compound	symmetry	system	functional	remark	computed bandgap [eV]	experiment
Ca1 Cu1 Ge3 Pd2 Sr1	P1, No. 1	uniaxial strain ε = +2% along [001]	BLYP	-	0.00	-
As3 N5	C2/c, No. 15	keeping the P3N5 lattice	HSE06 hybrid DFT	-	4.32	-
Al4 Au3 Ru1	P4/mmm, No. 123	-	HSE06 hybrid DFT	-	0.00	-
B1 Ga1 N2	P-6m2, No. 187	external pressure of 2 GPa	DSH	-	3.38	-
Mo1 O6 W2	P-31m, No. 162	-	DFT-LDA	-	0.00	-
C10H8N2	P2_1/c, No. 14	uniaxial strain ε = +1% along [001]	RS-DDH	-	5.81	-
mercurous iodide	I4/mmm, No. 139	-3% (001) biaxial strain	r2SCAN+D3(BJ)	-	1.39	HgI (I4/mmm): band gap 2.37 eV (at 300 K, by optical absorption, on a single crystal)
GaAl3SbPAs2	Imm2	Imm2 order with 100% unlike pairs	HSE06 hybrid DFT	-	1.19	-
Al4 As1 Ga1 P4	R3m, No. 160	under +1.2% shear between [0001] and [11-20]	r2SCAN meta-GGA	-	1.68	-
cubic spinel cadmium indate	-	external pressure of 8 GPa	DD-r2SCANH	-	3.45	-
Cu3 S3 Ta1 Te1	R3m, No. 160	-	M08-HX	-	4.65	-
Cd4 S1 Se1 Te2	Cmmm, No. 65	-	r2SCAN meta-GGA	-	0.00	-
ferroelectric potassium dihydrogen phosphate	-	-	HSE06 hybrid DFT	-	7.33	KH2PO4 (I-42d): band gap 7.0 eV (298 K)
Ga1 Ni2 Ru1	P4/mmm, No. 123	-	HISS	-	0.00	-
ordered TaW0.25Mo0.75	Pmmm, No. 47	-	WC	-	0.00	-
chalcopyrite zinc silicon arsenide	I-42d, No. 122	-	evGW0@r2SCAN	-	1.76	band gap 1.7 eV (chalcopyrite, 300 K, direct)
Cs1 K1 Mg4 Na2 P4	I4mm, No. 107	-	WC	-	1.24	-
KRhCl6	R-3	-	HSE06 hybrid DFT	doubtful: a missing or small moment may come from starting with too little spin, or none	0.00	-
Au3 Ca2 Ga4 Ni1	P-4m2, No. 115	+2.4% (100) biaxial strain	HSE06 hybrid DFT	-	0.00	-
Pd3Pt2Fe3	R-3m	on the lattice of Co3Pt2Fe3	HSE06 hybrid DFT	-	0.00	-
Mo1 Nb1 W5	Fmm2, No. 42	+2.25% (001) biaxial strain	HSE06 hybrid DFT	-	0.00	-
Sr2TiPtO6	I4/m	-	r2SCAN meta-GGA	-	1.28	-
Ag4CuIn3	P2/m	-	GGA-PBEsol	-	0.00	-
Al1 H6 La1	R-3m, No. 166	-	HSE06 hybrid DFT	-	1.04	-
Ti4Si3Ge	P2/m	+4.5% uniaxial strain along [100]	DFT-LDA	-	0.00	-
O8 Sn1 Ti3	P2, No. 3	uniaxial strain ε = +1.5% along [100]	HSE06 hybrid DFT	-	3.99	-
C13H6Cl2N3O2	P2_1/c, No. 14	-3% (001) biaxial strain	r2SCAN+D3(BJ)	-	0.88	-
Al3 Nb1 Ru3 Ti1	Pmm2, No. 25	-	DFT-LDA	-	0.00	-
cubic cesium hafnium bromide	-	keeping the Cs2PoBr6 lattice	GGA-PBEsol	-	3.22	-
Lu2MnIr4As3	P-4m2	-	HSE06 hybrid DFT	not the ground state	0.00	-
Mo3PtS4Te4	P2/m	-	vdW-DF-cx	-	0.00	-
carbon disulfide	P4_2/mnm, No. 136	-	HSE06+D3	-	4.07	-